Formula, Symmetry, Case, Theory, Remark, Result, expt.
Fe2Co3Mn4, C2/m, -, hybrid DFT (HSE06), -, average DOS within approximately ±0.2 eV of the Fermi level 0.331 states/eV per atom; spin polarization ratio near the Fermi energy -45.80 %; largest atomic spin magnetic moment 3.612 μ_B, -
D019 Fe3Ga, P63/mmc, -, DFT (r2SCAN), "doubtful: the average over energy may be far from the value at the Fermi level itself, and can even change the other way", average DOS within approximately ±0.2 eV of the Fermi level 0.501 states/eV per atom, -
LiNiSc₂, P4/mmm, -, DFT-PBEsol, -, average DOS within approximately ±0.2 eV of the Fermi level 0.839 states/eV per atom; mean magnitude of the group velocity on the Fermi surface 2.964 10⁵ m/s, -
Bi₂S₂Te, I4/mmm, -, TPSS, -, average DOS within approximately ±0.2 eV of the Fermi level 0.373 states/eV per atom, -
CuGa₂Mg₆, P-62m, -, hybrid DFT (HSE06), -, average DOS within approximately ±0.2 eV of the Fermi level 0.326 states/eV per atom, -
BNi₄Si, P4/mmm, -, DFT (r2SCAN), -, average DOS within approximately ±0.2 eV of the Fermi level 0.289 states/eV per atom, -
mitrofanovite Pt3Te4, R-3m, at 2 GPa, DFT-PBEsol, -, average DOS within approximately ±0.2 eV of the Fermi level 0.316 states/eV per atom, -
BiNiO₃ (bismuth nickelate), Imma, -, LDA+SOC, -, average DOS within approximately ±0.2 eV of the Fermi level 0.528 states/eV per atom; largest atomic spin magnetic moment 0.005 μ_B, "BiNiO3 (P-1): ordered moment 1.76 μB (for Ni, 5 K, neutron powder diffraction)"
Co₄CuPd, P-6, -0.8% uniaxial deformation along [11-20], TM, -, average DOS within approximately ±0.2 eV of the Fermi level 0.837 states/eV per atom; spin polarization ratio near the Fermi energy -66.67 %; largest atomic spin magnetic moment 1.817 μ_B, -
CoFe₃Si₄, R3, -, hybrid DFT (HSE06), -, average DOS within approximately ±0.2 eV of the Fermi level 0.140 states/eV per atom; spin polarization ratio near the Fermi energy 85.98 %; largest atomic spin magnetic moment 1.852 μ_B, -
Au₃Sb₄Sr₂Zr, P-4m2, -, DFT (r2SCAN), -, average DOS within approximately ±0.2 eV of the Fermi level 0.451 states/eV per atom, -
Hf5Ta, P-62m, -, DFT-PBEsol, -, average DOS within approximately ±0.2 eV of the Fermi level 1.248 states/eV per atom, -
Al₇Ba₂Sn, P-4m2, -, DFT (r2SCAN), -, average DOS within approximately ±0.2 eV of the Fermi level 0.242 states/eV per atom, -
L12 Pd₃Ti, Pm-3m, -, hybrid DFT (HSE06), -, average DOS within approximately ±0.2 eV of the Fermi level 0.304 states/eV per atom; mean magnitude of the group velocity on the Fermi surface 3.142 10⁵ m/s; Voigt–Reuss–Hill shear modulus 90.89 GPa; E_VRH 236.6 GPa; elastic stiffness c11 283.7 GPa; elastic stiffness c12 156.0 GPa, -
AlNbZn₂, P4/mmm, -, DFT-PBEsol, -, average DOS within approximately ±0.2 eV of the Fermi level 0.237 states/eV per atom; mean magnitude of the group velocity on the Fermi surface 6.597 10⁵ m/s; Voigt–Reuss–Hill shear modulus 91.13 GPa; E_VRH 224.2 GPa; elastic stiffness c11 247.8 GPa; elastic stiffness c12 83.41 GPa, -
Ba₂LuO₆Ru, P4/mmm, same cell size and shape as Sr₂LuRuO₆, DFT (r2SCAN), -, average DOS within approximately ±0.2 eV of the Fermi level 0.210 states/eV per atom; largest atomic spin magnetic moment 1.880 μ_B, "unstrained Ba2LuO6Ru (Fm-3m): ordered moment 2.43 μB (powder, for Ru, 5 K, elastic neutron scattering)"